First-principles data

Hf2BN (Cmcm), (010) surface | r2SCAN | surface energy: 1.7 J/m2
In3AsP2 (Cc) | DD-r2SCANH with spin-orbit coupling | excess of the least direct gap over the band gap by DD-r2SCANH: 0.00 eV
Al2Zr (Fd-3m) | r2SCAN | energy of formation: -0.6 eV/atom; vs measured: Al2Zr (C14 Laves, MgZn2 type (hP12), P63/mmc): formation enthalpy -168.9 kJ/mol (298 K, solution calorimetry in liquid Al)
SnScCuS3 (Pnma) | HSE06 | calculated least direct gap: 1.92 eV | calculated band gap with spin-orbit coupling: 1.56 eV